First-principles data

BEEF-vdW gives MgSc2Ni in P4/mmm a DOS near EF (about ±0.2 eV) of 0.828 states/eV per atom and an average Fermi velocity of 3.670 10⁵ m/s.

MS-B86bl gives CsCl-type MgLa a DOS near EF (about ±0.2 eV) of 1.012 states/eV per atom and an average Fermi velocity of 3.518 10⁵ m/s.

LAK gives ScNbRuIn in P4mm (+0.8% uniaxial strain along [100]) a DOS near EF (about ±0.2 eV) of 0.722 states/eV per atom and an average Fermi velocity of 2.611 10⁵ m/s.

optB86b-vdW+SOC gives NbCo4Ge3 in I4/mmm a DOS near EF (about ±0.2 eV) of 0.769 states/eV per atom, a maximum local spin moment of 0.568 μ_B and a maximum absolute m_orb over all atomic sites of 0.020 μ_B.

r2SCAN gives CaRh3Ge2 in P6/mmm (under uniaxial strain of -1% in the [0001] direction) (remark: doubtful: the k-mesh, or the interpolation on it, may be too coarse) a DOS near EF (about ±0.2 eV) of 0.294 states/eV per atom.

r2SCAN predicts that Ag7Ga in Fmmm has a DOS near EF (about ±0.2 eV) of 0.271 states/eV per atom.

PBEsol+SOC predicts that Ni7Sn in P-6m2 has a DOS near EF (about ±0.2 eV) of 1.569 states/eV per atom, a maximum local spin moment of 0.545 μ_B and a maximum absolute m_orb over all atomic sites of 0.065 μ_B.

r2SCAN predicts that Cu2O in Imma (-0.5% biaxial strain in the (010) plane) has a DOS near EF (about ±0.2 eV) of 0.072 states/eV per atom, a strain energy of 0.276 meV per atom and a mean in-plane normal stress in the tension-positive convention of -0.436 GPa.

PBEsol gives RbKLu2P2O in I4mm (lattice fixed to that of RbKSc2P2O) a DOS near EF (about ±0.2 eV) of 0.195 states/eV per atom.

optB88-vdW gives ZrSeTe in P3m1 (+1.2% (0001) biaxial strain) a DOS near EF (about ±0.2 eV) of 0.201 states/eV per atom.

LDA predicts that Ca2Ni3PdGe2P2 in C2 (on the lattice of Ca2PdRh3Ge2P2) has a DOS near EF (about ±0.2 eV) of 0.592 states/eV per atom.

OFR2 gives GeSiC2 in R3m a DOS near EF (about ±0.2 eV) of 0.170 states/eV per atom.

WC gives double perovskite barium iron molybdate in Fm-3m a DOS near EF (about ±0.2 eV) of 0.188 states/eV per atom, a degree of spin polarisation around EF of -100 % and a maximum local spin moment of 3.556 μ_B. In experiments on Ba2FeMoO6 (Fm-3m), the ordered moment is 4.1 μB (for Fe, give or take 0.1, at 10 K, by neutron diffraction, on a powder).

r2SCAN predicts that Sr2MgPd4Sb3 in P-4m2 (+2.4% biaxial strain in the (100) plane) has a DOS near EF (about ±0.2 eV) of 0.414 states/eV per atom and a mean in-plane normal stress in the tension-positive convention of 3.246 GPa.

PBEsol gives Ru7Pt in Fmm2 (uniaxial ε_[010] = +2%, ε⊥ = 0) a DOS near EF (about ±0.2 eV) of 0.899 states/eV per atom, a strain energy of 10.98 meV per atom and a tension-positive uniaxial stress of 12.76 GPa.

PBEsol+SOC predicts that LaGaSn in P6/mmm has a DOS near EF (about ±0.2 eV) of 0.358 states/eV per atom.

HSE06 predicts that UCuP2 in I4/mmm (+4.5% biaxial strain in the (001) plane) has a DOS near EF (about ±0.2 eV) of 0.229 states/eV per atom, a degree of spin polarisation around EF of 23.34 % and a maximum local spin moment of 1.932 μ_B.

PBEsol predicts that Al3CdBi in P21/m has a DOS near EF (about ±0.2 eV) of 0.446 states/eV per atom.

TPSS gives Ti3Co3GeSi2 in P-6 (+3% uniaxial strain along [0001]) a DOS near EF (about ±0.2 eV) of 0.668 states/eV per atom.

LDA predicts that LuCo in Cmcm (remark: doubtful: the average over energy may be far from the value at the Fermi level itself, and can even change the other way) has a DOS near EF (about ±0.2 eV) of 0.971 states/eV per atom.

PBEsol predicts that CuAsSe4 in C2/m (+3.6% shear deformation between [100] and [010]) has a DOS near EF (about ±0.2 eV) of 0.519 states/eV per atom, a strain energy of 1.177 meV per atom and a shear component of the stress tensor of 0.485 GPa.

PBEsol predicts that FeTi2Ga2 in P4/mbm has a DOS near EF (about ±0.2 eV) of 0.617 states/eV per atom, a degree of spin polarisation around EF of -0.02 % and a maximum local spin moment of 1.575 μ_B.

r2SCAN+rVV10 gives VPtSe4 in C2/m a DOS near EF (about ±0.2 eV) of 0.425 states/eV per atom, a degree of spin polarisation around EF of 58.53 % and a maximum local spin moment of 1.545 μ_B.

SCAN predicts that Y2AgGe6 in Amm2 (remark: doubtful: the k-mesh, or the interpolation on it, may be too coarse) has a DOS near EF (about ±0.2 eV) of 0.280 states/eV per atom.